{"compound": "BaCuZnIn", "space_group": "R3m", "method": "r2SCAN+rVV10", "remark": "doubtful: it includes the strain energy of another functional's geometry", "formation energy per atom [eV per atom]": -0.23}
{"compound": "V3NbN4", "space_group": "I4/mmm", "method": "DFT-HSE06", "volume per atom [Å³ per atom]": 9.0}
{"compound": "CsRbLu2O4", "space_group": "P-6m2", "method": "MACE-MPA-0 (machine-learned potential)", "Hill shear modulus [GPa]": 50.31, "E_Hill [GPa]": 126.2, "C11 [GPa]": 186.7, "C12 [GPa]": 55.66, "C13 [GPa]": 32.78, "C33 [GPa]": 160.7}
{"compound": "CdZn2STeSe", "space_group": "C2", "method": "PET-OMAD-S (machine-learned potential)", "volume per atom [Å³ per atom]": 24.9}
{"compound": "NiAs-type titanium(II) selenide", "space_group": "P63/mmc", "system": "+2% biaxial strain in the (11-20) plane", "method": "DFT-HSE06", "remark": "without LO-TO splitting", "maximum zone-center phonon frequency (no LO-TO splitting) [cm^-1]": 266}
{"compound": "AgInSiSe4", "space_group": "I-4", "method": "DFT-r2SCAN", "computed band gap [eV]": 1.69}
{"compound": "MgGa2S3Te", "space_group": "P1", "method": "DFT-r2SCAN", "relative permittivity ε_r (electronic contribution, averaged over directions)": 5.519, "n_∞ (orientational average)": 2.349}
{"compound": "KAg3HfSe4", "space_group": "P-43m", "method": "DFT-PBEsol", "hole effective mass (harmonic mean over directions) [m_e]": 0.638, "Hill shear modulus [GPa]": 3.25, "E_Hill [GPa]": 9.45, "C11 [GPa]": 52.56, "C12 [GPa]": 25.83}
{"compound": "Hf2V3Ni", "space_group": "R-3m", "method": "vdW-DF2", "formation energy per atom [eV per atom]": -0.17}
{"compound": "Pr2Sn2O5S2", "space_group": "I4/mmm", "method": "DFT-PBEsol", "volume per atom [Å³ per atom]": 16.8}
{"compound": "V3Mo", "space_group": "Immm", "method": "DFT-r2SCAN", "volume per atom [Å³ per atom]": 13.8}
{"compound": "CoPt3", "space_group": "Pm-3m", "system": "-1.5% biaxial strain in the (001) plane", "method": "PBEsol+DMFT", "largest long-lived d-shell local moment in the paramagnetic state [μB]": 1.711, "highest instantaneous on-site magnetic moment of the d electrons [μB]": 1.958, "mass enhancement factor": 3.526}
{"compound": "zinc-blende boron monophosphide", "space_group": "F-43m", "system": "-1.6% uniaxial strain along [001]", "method": "DFT-HSE06", "volume per atom [Å³ per atom]": 11.5, "observed": "unstrained BP (F-43m): volume = 11.68 Å³/atom (diffraction)"}
{"compound": "27R-SiC", "space_group": "R3m", "system": "-1% uniaxial strain along [0001]", "method": "DFT-r2SCAN", "lattice parameter a [Å]": 3.081, "lattice parameter c [Å]": 67.32, "crystallographic density D_x [g cm⁻³]": 3.249, "average nearest-neighbour interatomic distance [Å]": 1.878, "minimum first-shell distance around Si [Å]": 1.875, "d_max from Si to its first coordination shell [Å]": 1.884, "observed": "unstrained SiC (27R, R3m): a = 3.08, c = 68 Å, density = 3.21 g/cm³"}
{"compound": "MgNi3Sc4", "space_group": "Im-3m", "method": "BEEF-vdW", "bulk modulus B [GPa]": 84}
{"compound": "Si2CN4", "space_group": "Aea2", "system": "+1% biaxial strain in the (001) plane, other dimensions held", "method": "GFN1-xTB (tight binding)", "computed minimum vertical band gap [eV]": 3.981}
{"compound": "YRhNiB2C", "space_group": "I-4m2", "method": "SevenNet-l3i5 (machine-learned potential)", "volume per atom [Å³ per atom]": 11.7}
{"compound": "NbS", "space_group": "P-6m2", "method": "RPA@r2SCAN", "formation energy per atom [eV per atom]": -1.12}
{"compound": "manganese aluminium boride MAB phase", "space_group": "Cmmm", "system": "+3% biaxial strain in the (001) plane", "method": "BEEF-vdW", "N(E) within ~0.2 eV of E_F [states/eV per atom]": 0.527, "spin polarization near E_F [%]": 19.17, "largest atomic spin magnetic moment [μB]": 0.524, "strain energy per atom [meV per atom]": 25.04, "mean in-plane normal stress in the tension-positive convention [GPa]": 13.74, "observed": "unstrained Mn2AlB2 (Cmmm): ordered moment = 0.71 μB (for Mn, 1.6 K, neutron powder diffraction)"}
{"compound": "MgCdNb2S7", "space_group": "C2", "method": "DFT-r2SCAN", "m_e* [m_e]": 0.49}
{"compound": "Ti2AgCu", "space_group": "P4mm", "method": "EAM (force field)", "remark": "doubtful: it relaxed to a cell whose proportions differ from the given one's by over 8%; without LO-TO splitting", "maximum zone-center phonon frequency (no LO-TO splitting) [cm^-1]": 264}
{"compound": "CaSn2", "space_group": "Fd-3m", "method": "DFT-r2SCAN", "remark": "doubtful", "N(E) within ~0.2 eV of E_F [states/eV per atom]": 0.089}
{"compound": "CuSnAsSb", "space_group": "R3m", "method": "DFT-PBEsol", "volume per atom [Å³ per atom]": 25.6}
{"compound": "Mg5AsP7", "space_group": "Cm", "method": "PET-OMat-S (machine-learned potential)", "lowest optical-branch frequency at the BZ center (negative for an imaginary mode) [cm^-1]": 73.12}